Formula & Symmetry & System & Functional & Remark & Result & experiment \\
\hline
Cu2CoPtAl4 & Cmmm & +2% (100) biaxial strain & PBEsol & - & average DOS within approximately ±0.2 eV of the Fermi level 0.366 states/eV per atom; spin polarisation of the electronic states near the Fermi level -10.01 %; largest single-site spin moment (m_max) 0.392 μ_B; strain energy per atom 4.027 meV atom⁻¹; average in-plane stress (tensile positive) 2.781 GPa & - \\
Pb2BiTaS6 & C2/m & - & PBE0 & - & calculated E_g (direct) 1.901 eV & - \\
SrFe2OS2 & Pmmn & - & PBEsol & - & formation energy per atom -1.20 eV atom⁻¹ & - \\
Mo4FeCoB4 & P4/m & +1% biaxial strain in the (110) plane & r²SCAN+rVV10 & - & average DOS within approximately ±0.2 eV of the Fermi level 0.515 states/eV per atom; spin polarisation of the electronic states near the Fermi level -7.24 %; largest single-site spin moment (m_max) 2.338 μ_B & - \\
Hf8C5 & R-3m & - & PBEsol & doubtful: the average over energy may be far from the value at the Fermi level itself, and can even change the other way & average DOS within approximately ±0.4 eV of the Fermi level 0.393 states/eV per atom & - \\
beta-disodium disulfide & P6_3/mmc & under 4 GPa pressure & PBE & doubtful & directionally averaged hole effective mass (harmonic mean) 0.899 mₑ & - \\
Mn2CdZnO4 & P4/mmm & - & PBE & not the ground state & V/N 11.7 Å³ per atom & - \\
ScAlO3 (scandium orthoaluminate) & Imma & - & SevenNet-0 (machine-learned potential) & - & formation energy per atom -3.23 eV atom⁻¹ & - \\
TaRuCoNi & F-43m & - & PBE+rVV10L & - & magnetization M 0.47 μ_B/atom & - \\
GaAl4BN6 & P3m1 & - & MACE-MPA-0 (machine-learned potential) & - & formation energy per atom -1.07 eV atom⁻¹ & - \\
GaNO4 & I-4 & using the AlNO4 cell parameters & PBEsol & - & VRH shear modulus G 25.33 GPa; Hill-averaged Young's modulus 66.23 GPa; elastic stiffness constant C11 96.83 GPa; elastic stiffness constant C12 23.05 GPa; elastic stiffness constant C13 51.25 GPa & - \\
SnPb3Ge4 & P-43m & - & PBE+rVV10L & - & formation energy per atom 0.23 eV atom⁻¹ & - \\
FeSi2 & P4/mmm & +0.75% uniaxial strain along [100] & PET-OMat-S (machine-learned potential) & without LO-TO splitting & highest-frequency Γ mode without LO–TO splitting 531 cm-1 & - \\
TaWC2 & Pmm2 & -1% biaxial strain in the (001) plane & PET-OMAD-S (machine-learned potential) & - & V/N 10.6 Å³ per atom & - \\
CoAu2Cu & C2/m & +4.5% shear strain between [100] and [010] & PBEsol & - & average DOS within approximately ±0.2 eV of the Fermi level 1.012 states/eV per atom; average v_F 2.632 10⁵ m/s; spin polarisation of the electronic states near the Fermi level -72.30 %; largest single-site spin moment (m_max) 1.724 μ_B; strain energy per atom 4.210 meV atom⁻¹; shear component of the stress tensor 2.035 GPa & - \\
VCuBr2F & P2/m & - & LAK & doubtful: it includes the strain energy of another functional's geometry & formation energy per atom -1.47 eV atom⁻¹ & - \\
YLi2B2C & I4/mmm & - & AM05 & - & average DOS within approximately ±0.2 eV of the Fermi level 0.307 states/eV per atom & - \\
TiGa3 & Pm-3m & using the ScGa3 cell parameters & LDA & - & average DOS within approximately ±0.2 eV of the Fermi level 0.639 states/eV per atom; average v_F 4.983 10⁵ m/s & - \\
cubic LaFeO3 & Pm-3m & - & PBEsol & - & magnetization M 0.65 μ_B/atom & LaFeO3 (orthorhombic perovskite, Pnma): saturation moment per atom = 0.0088 μB (single crystal, in a saturating field, weak ferromagnetic moment of canted antiferromagnet, bulk) \\
LaBiAl2O6 & I-42m & - & HSE06@PBE & - & calculated E_g (direct) 4.158 eV & - \\
ordered Sn0.1Ge0.9 & R3m & - & SevenNet-0 (machine-learned potential) & - & V/N 25.0 Å³ per atom & - \\
Pb3MgO4 & P4/mmm & - & LDA & - & lowest zone-centre optic mode frequency (negative when imaginary) -348.7 cm-1 & - \\
Al2PN & P-4m2 & - & LDA & - & lowest zone-centre optic mode frequency (negative when imaginary) 213.3 cm-1 & - \\
Na3NbO8 & I-42m & - & r²SCAN & doubtful: it includes the strain energy of another functional's geometry & formation energy per atom -1.44 eV atom⁻¹ & - \\
TiBi2S6 & Fdd2 & -0.75% (001) biaxial strain & LDA & - & V/N 27.7 Å³ per atom & - \\
HfTiAl3C4 & P-6m2 & - & PET-OMat-S (machine-learned potential) & - & VRH shear modulus G 140.3 GPa; Hill-averaged Young's modulus 337.1 GPa; elastic stiffness constant C11 389.1 GPa; elastic stiffness constant C12 128.9 GPa; elastic stiffness constant C13 86.58 GPa; elastic stiffness constant C33 325.0 GPa & - \\
wakefieldite (yttrium vanadate) & - & +3% strain applied along the [110] axis & PBEsol & - & V/N 13.2 Å³ per atom & unstrained YVO4 (I41/amd): volume = 13.28 Å³/atom (diffraction) \\
ordered Cd0.5Hg0.5Te & P3m1 & - & PET-MAD-S 1.6 (machine-learned potential) & - & elastic stiffness constant C44 11.29 GPa; Hill-averaged Poisson ratio 0.341; speed of sound (longitudinal, polycrystalline) 2.933 km/s; v_t (polycrystal) 1.441 km/s; elastic Debye temperature θ_D 146.7 K & - \\
AlSi2O6 & C222 & -3% biaxial strain in the (001) plane & PBEsol & - & V/N 14.8 Å³ per atom & - \\
cubic calcium ruthenium trioxide & Pm-3m & - & PBEsol & - & average DOS within approximately ±0.2 eV of the Fermi level 0.506 states/eV per atom; spin polarisation of the electronic states near the Fermi level 5.50 %; largest single-site spin moment (m_max) 0.888 μ_B & - \\
HgZn2SeTe2 & P3m1 & -1.2% (0001) biaxial strain & PET-OMat-S (machine-learned potential) & - & lowest zone-centre optic mode frequency (negative when imaginary) 21.89 cm-1 & - \\
La3AlB & Pm-3m & - & PBE & - & mass per unit volume 5.093 g/cm³; avg. NN distance r_NN 2.865 Å; unit-cell edge length a 5.292 Å; average nearest-neighbor distance at the 2-coordinate La site 2.646 Å & - \\